Computed values

hexagonal WVC2 (space group No. 187) was studied in PET-OMAD-S (machine-learned potential), where its V/N equals 11 Å³/atom.

As measured, K2O (Fm-3m) has a volume of 22.22 Å³/atom (diffraction). Within PBE, antifluorite K2O (space group Fm-3m) is found to have a V/N of 23 Å³/atom.

BeTe (space group F-43m) was studied in PBEsol, where its elastic tensor component C44 equals 50.23 GPa, its Voigt-Reuss-Hill Poisson ratio ν_VRH equals 0.225, its longitudinal sound velocity v_l (polycrystalline) equals 4.724 km s⁻¹, its polycrystalline transverse sound velocity equals 2.815 km s⁻¹ and its Debye temperature derived from elastic moduli equals 330.6 K.

Within PET-OMAD-S (machine-learned potential), cubic Cu3Rh (space group No. 221) is found to have a formation energy of 0.1 eV per atom.

tetragonal CoRuAl2 (space group No. 123) (SL with (m, n) = (1, 1)) was studied in PBEsol, where its room-temperature resistivity equals 10 micro-ohm cm.

Within PBEsol, AlCu (space group P3m1) (remark: doubtful) is found to have an avg. Fermi velocity v_F of 7.262 10⁵ m/s.

As measured, unstrained C (graphite, P63/mmc) has a = 2.46, c = 6.73 Å and a density of 2.25 g/cm³ (fibre). graphite (C) (space group No. 194) (-1.2% (0001) biaxial strain) was studied in rev-vdW-DF2, where its a-axis lattice constant equals 2.435 angstrom, its cell parameter along the c axis equals 6.587 angstrom, its density ρ equals 2.358 g/cc, its mean nearest-neighbor separation equals 1.406 angstrom, its shortest bond length from C to its first coordination sphere equals 1.406 angstrom and its first-shell C bond distance (max.) equals 1.406 angstrom.

Experimentally, ZnO (wurtzite, P63mc) at ambient pressure has an electron mobility of 150 cm²/(V s) (single crystal, in the basal plane, 300 K, Hall mobility) and an electron mobility of 170 cm²/(V s) (single crystal, along c, 300 K, Hall mobility). Experimentally, ZnO (zincite, P63mc) at ambient pressure has an electron mobility of 200 cm²/(V s) (lattice mobility). zincite (ZnO) (under 4 GPa) was studied in PBEsol on HSE06 bands with spin–orbit coupling, where its direction-averaged μ_e at 300 K equals 284.8 cm²/(V s), its μ_e in the basal plane at 300 K equals 309.3 cm²/(V s) and its μ_n (∥ c, T = 300 K) equals 235.9 cm²/(V s).